H16Na2O12S in P-1, (001) plane strained biaxially by +0.75%; DD-RSH-CAM; calculated band gap: 10.7 eV
Ni6CuAu in P2/m; r²SCAN; a-axis length: 4.394 angstrom; b: 2.578 angstrom; cell length c: 8.379 angstrom; density ρ: 10.90 g/cm^3; average distance from each atom to its closest neighbor: 2.472 angstrom; lattice angle β of the conventional cell: 100.6 °
β-WB in Cmcm, -0.8% uniaxial strain along [010]; GGA-PBEsol; average volume per atom: 10 Å³ per atom [lab value: unstrained WB (I41/amd): volume = 10.27 Å³/atom (diffraction)]
HfVSb in I4/mmm, +1% biaxial strain in the (110) plane; r²SCAN; near-Fermi-level density of states (DOS, window half-width ≈ 0.2 eV): 0.522 states/eV per atom; elastic strain energy: 4.004 meV atom⁻¹; ⟨σ∥⟩ (tension positive): 3.249 GPa
Cd3PbS4 in Pm; HSE06; calculated min. direct gap: 2.660 eV; median optical excitation energy: 6.268 eV
AuCs4H3 in Pmm2; HSE06; density ρ: 3.946 g/cm^3; average distance from each atom to its closest neighbor: 3.254 angstrom
Ag2GeS4Sr in Pmn2_1; SCAN (remark: doubtful: it includes the strain energy of another functional's geometry); formation energy: -0.8 eV/atom
Pd8Zn2Pb in C2/m; r²SCAN; formation energy: -0.3 eV/atom
Au4Ti in Pnma, (001) plane strained biaxially by +1.5%; r²SCAN; longest center-to-vertex distance in the Au coordination polyhedron: 3.022 angstrom; out-of-plane strain normal to (001): -1.204 %
Ba2SiO4 (barium orthosilicate) in P2_1/m, (100) plane strained biaxially by -1.2%; LDA; calculated min. direct gap: 4.367 eV
Ag6Al5Ti in Cmmm; SOGGA; near-Fermi-level density of states (DOS, window half-width ≈ 0.4 eV): 0.458 states/eV per atom
C2PbSi in Pmm2, at 1 GPa; rev-vdW-DF2; near-Fermi-level density of states (DOS, window half-width ≈ 0.2 eV): 0.339 states/eV per atom